Ga<sub>2</sub>SiSe (I-42d) by hybrid DFT (HSE06) -> theoretical E<sub>g</sub>^dir 1.86 eV
As<sub>4</sub>Se<sub>2</sub>S<sub>3</sub> (C2/c) by hybrid DFT (HSE06) -> theoretical E<sub>g</sub>^dir 1.58 eV
ordered Hf<sub>0.25</sub>Zr<sub>0.75</sub>O<sub>2</sub> (I-42m) by hybrid DFT (HSE06) -> theoretical E<sub>g</sub>^dir 5.88 eV, bandgap calculated with spin–orbit coupling (SOC) 5.83 eV
PbCuAsO<sub>4</sub> (P-1) by hybrid DFT (HSE06) -> theoretical E<sub>g</sub>^dir 3.48 eV, bandgap calculated with spin–orbit coupling (SOC) 3.04 eV
Bi<sub>2</sub>MgSnO<sub>6</sub> (P2<sub>1</sub>/c) by hybrid DFT (HSE06) -> theoretical E<sub>g</sub>^dir 4.18 eV
ErBiCl<sub>6</sub> (Amm2) by hybrid DFT (HSE06) (remark: 4f levels left out) -> theoretical E<sub>g</sub>^dir 4.26 eV
calcite-type FeBO<sub>3</sub> by r²SCANh -> theoretical E<sub>g</sub>^dir 3.13 eV, theoretical density 4.28 g/cm^3, energy relative to competing phases -10 meV/atom; vs experiment: density 4.28 g/cm³ (trigonal, 298 K, X-ray density)
Cu2CdGeTe2S2 (C2) by r²SCAN+rVV10 -> theoretical E<sub>g</sub>^dir 0.41 eV
Ba<sub>5</sub>Au<sub>2</sub>O<sub>8</sub> (I4/mmm) by hybrid DFT (HSE06) -> theoretical E<sub>g</sub>^dir 2.84 eV, bandgap calculated with spin–orbit coupling (SOC) 2.85 eV, theoretical density 7.67 g/cm^3, energy relative to competing phases -9 meV/atom
NaTa3O8 (Ibam) by hybrid DFT (HSE06) -> theoretical E<sub>g</sub>^dir 4.44 eV, bandgap calculated with spin–orbit coupling (SOC) 4.26 eV
hexagonal GeSb4Te7 (P-3m1) by hybrid DFT (HSE06) -> theoretical E<sub>g</sub>^dir 0.38 eV, bandgap calculated with spin–orbit coupling (SOC) 0.06 eV; vs experiment: GeSb4Te7 (amorphous): optical gap 0.5 eV (film, optical transmission)
ferroelectric LiNbO<sub>3</sub> by hybrid DFT (HSE06) -> theoretical E<sub>g</sub>^dir 5.18 eV, theoretical density 4.66 g/cm^3, energy relative to competing phases -27 meV/atom; vs experiment: smallest direct gap 4.12 eV (optical absorption), density 4.64 g/cm³ (trigonal 3m, single crystal)